Computed values

| Compound | Symmetry | System | Theory | Remark | Result | measured |
|---|---|---|---|---|---|---|
| NiCdF₆ | R3̄, #148 | - | mBJ | - | conduction-band effective mass 5.41 m₀ | - |
| TaMoRh₂ | P4/mmm, #123 | at 7.5 GPa | DFT (PBEsol) | - | atomic volume 14 Å^3/atom | - |
| VWGe₄ | C2/m, #12 | -0.8% biaxial strain in the (100) plane | DFT-LDA | - | near-Fermi-level density of states (DOS, window half-width ≈ 0.2 eV) 0.384 states/eV per atom | - |
| MoRu₄Al₃ | P4/mmm, #123 | - | AM05 | - | heat of formation -0.5 eV atom⁻¹ | - |
| AlNi | C2/m | -1.5% biaxial strain in the (001) plane | MEAM (force field) | doubtful: it relaxed to a cell whose proportions differ from the given one's by over 8% | atomic volume 13 Å^3/atom | unstrained AlNi (Pm-3m): volume = 11.96 Å³/atom (diffraction) |
| stannite Cu2HgSiTe4 | I-42m | at 3 GPa | MACE-MPA-0 (machine-learned potential) | - | atomic volume 27 Å^3/atom | - |
| BiNS₂F₆ | Cmmm, #65 | +2.25% shear strain between [100] and [010] | GW (G₀W₀@HSE06) | - | calculated band gap 5.6 eV | - |
| Hf₃Sc₃CoSb₂ | P6̄2m, #189 | - | DFT (r2SCAN) | - | atomic volume 21 Å^3/atom | - |
| Fe₆InGaB | P6̄, #174 | spins ferromagnetic | DFT (r2SCAN) | - | atomic volume 13 Å^3/atom | - |
| Mg₂PbCl₆ | P3̄1m, #162 | - | TM | doubtful | harmonic average of the effective mass of holes over crystal directions 1.356 m₀ | - |
| Au₃BrI₂ | Imm2, #44 | - | DFT (PBEsol) | - | ρ_calc 8.152 g/cc; average nearest-neighbor distance ⟨dNN⟩ 2.617 Å; cell parameter a 4.517 Å; cell parameter along the b axis 11.81 Å; c 7.058 Å; mean distance between the gold site and the 4 closest atoms 2.725 Å | - |
| Al₈Pb | I4/mmm, #139 | - | SOGGA | - | atomic volume 18 Å^3/atom | - |
| KGaTe₂ | Cccm, #66 | - | DFT (r2SCAN) | - | atomic volume 36 Å^3/atom | - |
| MnPdP | Pmmn, #59 | spins up-down-up-down | LDA+SOC | doubtful: it includes the strain energy of another functional's geometry | relative total energy (ferromagnetic start = 0) 137.7 meV per Mn atom | - |
| Rb₂CuTlF₆ | Fm3̄m, #225 | - | DFT (r2SCAN) | - | near-Fermi-level density of states (DOS, window half-width ≈ 0.2 eV) 0.341 states/eV per atom; spin polarization around the Fermi energy -63.98 %; maximum site-projected spin moment 0.547 μ_B | - |
| SrNiPdSi | P-6m2 | - | SCAN | - | near-Fermi-level density of states (DOS, window half-width ≈ 0.2 eV) 0.513 states/eV per atom | - |
| Ti₂Co₂Ag | P4/mbm, #127 | - | DFT (PBEsol) | - | c33 305.1 GPa; c44 63.89 GPa; VRH Poisson's ratio 0.314; isotropic aggregate VP 5.842 km/s; polycrystalline transverse sound velocity 3.040 km/s; Debye temperature from elastic constants 425.5 K | - |
| C₁₂H₁₂Cl₄CuN₂ | P1̄, #2 | - | HSE06+D3(BJ) | - | atomic volume 11 Å^3/atom | volume = 11.58 Å³/atom (273 K, diffraction) |
| Ir₈Cu | I4/mmm, #139 | - | DFT-LDA | - | near-Fermi-level density of states (DOS, window half-width ≈ 0.2 eV) 1.134 states/eV per atom | - |
| LiTaF6 | P42/mcm | - | hybrid DFT (HSE06) | without LO-TO splitting | ω_max(Γ) 698 cm-1 | - |
| ordered GaP₀.₃₇₅Sb₀.₆₂₅ | P3m1, #156 | - | BEEF-vdW | - | calculated band gap 0.0 eV | - |
| Co₂Cu₂NiAl₅ | P1̄, #2 | - | MACE-MPA-0 (machine-learned potential) | - | atomic volume 12 Å^3/atom | - |
| Ga6Al2Se5S3 | P3m1 | at 3 GPa | CAM-B3LYP | - | calculated minimum vertical band gap 4.979 eV | - |
| Ba₂RuFeO₆ | Fm3̄m, #225 | - | DFT (PBEsol) | doubtful | heat of formation -2.0 eV atom⁻¹ | - |
| N | P-1 | +0.75% uniaxial strain along [010] | MACE-MPA-0+D3(BJ) (machine-learned potential) | - | atomic volume 23 Å^3/atom | - |
| In₈NAs₇ | R3, #146 | +1.5% shear strain between [1-100] and [0001] | DFT (r2SCAN) | - | average nearest-neighbor distance ⟨dNN⟩ 2.494 Å; shortest As nearest-neighbour distance 2.597 Å; maximum first-shell bond length around arsenic 2.797 Å | - |
| PbMn2SeTe2 | P3m1 | - | hybrid DFT (HSE06) | not the ground state | maximum site-projected spin moment 4.555 μ_B | - |
| Ir₇Al | I4/mmm, #139 | - | SevenNet-l3i5 (machine-learned potential) | - | atomic volume 14 Å^3/atom | - |
| Sn₃Zn₂Te₅ | R3̄m, #166 | - | PET-OMat-S (machine-learned potential) | - | c44 13.17 GPa; VRH Poisson's ratio 0.392; isotropic aggregate VP 2.923 km/s; polycrystalline transverse sound velocity 1.234 km/s; Debye temperature from elastic constants 135.1 K | - |
| ordered Ga₀.₂₅Al₀.₇₅P | P4̄3m, #215 | - | GLLB-SC | - | harmonic average of the effective mass of holes over crystal directions 0.355 m₀ | - |
| CuInS₂ (copper indium sulfide) | Aem2, #39 | - | WC | doubtful: it includes the strain energy of another functional's geometry | ΔE relative to the I4̄2d configuration 32.28 meV/atom | - |
| MnAsSiO | Pmma, #51 | - | DFT (r2SCAN) | not the ground state; doubtful: it relaxed to a cell whose proportions differ from the given one's by over 8% | net magnetic moment μ 1.1 μ_B/atom | - |